DFT results

Ag3NbSe4 [P-43m], gap: HSE06, wavelength: 589, thickness: 500 by r2SCAN+rVV10 with independent particles and HSE06's gap, where absorption reaches 1 per μm (remark: by direct transitions alone, 0.47 eV above the indirect gap) -> photon energy at which the absorption coefficient reaches 1 μm⁻¹ 2.65 eV
Ca₄Mn₃O₇ [#146] by r2SCAN+U -> density 4.13 g/cm3, formation energy ΔE_cp relative to the most competing phases 22 meV/atom
Ba2P2S6 [P21/c] by HSEsol -> atomic volume 25.3 Å³/atom [lab value: volume 25.44 Å³/atom (diffraction)]
NaVMoO₆ [#8] by r2SCAN+U -> density 3.81 g/cm3, formation energy ΔE_cp relative to the most competing phases 2 meV/atom
NiAs-type cobalt(II) sulfide [#194], anion: S by DFT-r2SCAN -> ΔE_rxn for hydrolytic decomposition yielding H₂S 0.23 eV per H₂O
YCoB2 [Pnma], no spin by DFT-r2SCAN -> shear modulus 108 GPa, Young's modulus 267 GPa
Li₂RuTe₂ [#164] by r2SCAN+rVV10 -> calculated direct gap E_g^dir 0.88 eV
Pb₂Be(BO₃)₂ [#5] by r2SCAN+rVV10 -> density 6.01 g/cm3, formation energy ΔE_cp relative to the most competing phases 59 meV/atom, E_coh 5.82 eV/atom
NdSbTe [#129] by DFT-PBEsol (remark: 4f moments left out) -> magnetic moment 0.00 μ_B/atom
MnOsSb [#216] by DFT-r2SCAN -> enthalpy of formation 0.02 eV/atom
KEuTa₂O₆ [#225] by DFT-r2SCAN -> highest magnetic moment on any atom 6.82 μB, volume magnetization μ_0M 0.64 T, spin polarization ratio at the Fermi energy (absolute value) 11 %, FM stabilisation energy against the most favourable competing order 1 meV per magnetic atom
NiCoAc₂O₆ [#148] by r2SCAN+U -> energy of antiparallel relative to parallel spins with identical cell and atomic positions 72.8 meV per magnetic atom, Δ(E_↑↓ − E_↑↑) per 1% increase in cell volume -0.47 meV per magnetic atom, relative volume excess of the ferromagnetic state over the antiparallel spin state -0.08 %, ratio of magnetic moment magnitudes, parallel to antiparallel spin order 1.07